1. cubic dimagnesium silicide in Fm-3m, no. 225, (110) slab, 11.2 Å thick layer: BLYP ionization energy 3.66 eV
2. Ge5C3 in Cm, (010) surface, 5.0 Å film: rev-vdW-DF2 ionization energy 4.88 eV
3. monoclinic germanium monophosphide in C2/m, no. 12, atomically thin sheet, 1L nanosheet: PBE+D3 ionization energy 5.87 eV
4. rock-salt RbH in Fm-3m, (110) surface, 12.6 Å film: DFT-PBEsol ionization energy 3.15 eV
5. NaCl-type thallium monobromide, (001) slab, 13.5 Å thick layer: DFT-PBE ionization energy 5.44 eV
6. SnGePI, sheet: DFT (LDA) ionization energy 5.42 eV
7. HfTiO4 in Pc, (010) surface, 10.5 Å film: DFT-PBEsol ionization energy 7.93 eV
8. Pb<sub>3</sub>BiSb<sub>5</sub>Te<sub>12</sub>, atomically thin sheet: DFT-PBEsol ionization energy 5.13 eV
9. trigonal SrCd<sub>2</sub>Sb<sub>2</sub> in P-3m1, no. 164, (11-20) slab, 9.4 Å thick layer: DFT-PBEsol ionization energy 3.97 eV
10. rhombohedral GeBi<sub>2</sub>Te<sub>4</sub> in R3m, no. 160, atomically thin sheet, 1L nanosheet: rSCAN (remark: doubtful) ionization energy 4.79 eV
11. rhombohedral BiInSe<sub>3</sub> in R3m, no. 160, atomically thin sheet, 2-layer slab: revPBE+D3(BJ) (remark: doubtful) ionization energy 5.25 eV
12. monoclinic HfZrP<sub>2</sub>Cl<sub>2</sub> in Pm, no. 6, atomically thin sheet, 1L nanosheet: DFT-PBE (remark: doubtful) ionization energy 6.81 eV
13. h-BN-type magnesium monoxide, (11-20) slab, 3.5 Å thick layer: DFT-PBE ionization energy 5.52 eV; vs experiment: MgO (Fm-3m): ionisation energy 6.7 eV (MIES)
14. orthorhombic Hg<sub>2</sub>SeTe in Pmc2<sub>1</sub>, no. 26, (110) slab, 11.6 Å thick layer: DFT (LDA) ionization energy 5.25 eV
15. 2H-tungsten(IV) sulfide, atomically thin sheet, 3-layer slab: r2SCAN+rVV10 ionization energy 5.42 eV; vs experiment: WS2 (R3m): ionisation energy 5.74 eV (film, 1 layer)
16. tetragonal NbNO in I4<sub>1</sub>md, no. 109, (110) slab, 9.7 Å thick layer: LAK ionization energy 6.56 eV